compound, space group, system, method, theoretical bandgap energy [eV], observed
ZB GaAs, -, -, BLYP, 0.00, "band gap = 1.42 eV (300 K, bulk)"
GaMg2AgS4, No. 121, lattice fixed to that of AgCd2GaS4, DD-r2SCANH, 3.80, -
TiCs2Br5I, No. 107, ε_biax = -1% in the (110) plane, PBEsol, 1.01, -
monoclinic Ga2S3, No. 9, ε_biax = +1.2% in the (001) plane, WC, 1.65, unstrained Ga2S3 (Cc): band gap = 3.2 eV
Y3Sb2Te, No. 164, -, TM, 0.00, -
AlGaHgTeS2Se, No. 1, -, PBE0, 2.66, -
Y3MgN, No. 47, -, HSE12s, 0.00, -
Zn4O3S, No. 121, at 8 GPa, LDA (VWN), 0.87, -
C, No. 227, -, DD-r2SCANH, 5.59, "band gap = 5.45 eV (diamond, 298 K)"
zinc-blende GaSb, No. 216, -, PBE0, 1.45, "band gap = 0.81 eV (zinc blende, 0 K, temperature-dependent photoluminescence)"
half-Heusler PtTiGe, -, +1.5% strain applied along the [110] axis, HSE06, 1.56, -
MgSr5, No. 189, lattice fixed to that of Ca5Mg, LDA, 0.00, -
HgKNaTe, No. 216, -, AM05, 1.23, -
RuZrLiP, No. 216, -, HSE06, 1.81, -
GaAlCs2F8, No. 139, -, DD-PBE0, 11.76, -
FeSi-type AlPt, -, "[110], [001] shear strain component = +2.25%", r2SCAN, 0.00, "unstrained AlPt (P213): band gap = 0 eV (a metal, no gap)"